Ni6SiGe (space group R-3m) | PBEsol | density of states within about 0.4 eV of the Fermi level: 0.655 states/eV per atom
Cr6In6NP2 (space group C2/m) | PBEsol | density of states within about 0.4 eV of the Fermi level: 0.910 states/eV per atom | spin polarisation near the Fermi level: 8.13 % | largest spin moment on one atom: 0.877 μB
Co2As (space group I4/mmm) | r2SCAN (remark: doubtful) | density of states within about 0.4 eV of the Fermi level: 0.656 states/eV per atom
Co6Fe5In (space group Immm) | HSE06 | density of states within about 0.4 eV of the Fermi level: 0.150 states/eV per atom | spin polarisation near the Fermi level: 51.53 % | largest spin moment on one atom: 3.260 μB
As2Ga3P (space group C2/c) | HSE06 | density of states within about 0.4 eV of the Fermi level: 0.404 states/eV per atom
GePb5Sn2 (space group Imm2) | HSE06 | density of states within about 0.4 eV of the Fermi level: 0.181 states/eV per atom
Os3RuTa12 (space group I4/mmm) | BEEF-vdW | density of states within about 0.4 eV of the Fermi level: 0.514 states/eV per atom
CoFe2Ge8Ni (space group Immm) | HSE06 | density of states within about 0.4 eV of the Fermi level: 0.204 states/eV per atom | spin polarisation near the Fermi level: 14.03 % | largest spin moment on one atom: 1.441 μB
PdNi4Cu4In3 (space group P3m1), at 6 GPa | r²SCAN+rVV10 | density of states within about 0.4 eV of the Fermi level: 0.482 states/eV per atom
Rh4Si6Y (space group I-42m) | MS0 | density of states within about 0.4 eV of the Fermi level: 0.300 states/eV per atom
tetragonal spinel O4V2Zn, P = 4 GPa | BEEF-vdW | density of states within about 0.4 eV of the Fermi level: 0.575 states/eV per atom | largest spin moment on one atom: 1.601 μB; vs experiment: O4V2Zn (I41/amd) at ambient pressure: ordered moment 0.65 μB (for V, 1.8 K, neutron powder diffraction)
InSb7Sc4Y2 (space group R-3m), P = 4.5 GPa | PBEsol | density of states within about 0.4 eV of the Fermi level: 0.320 states/eV per atom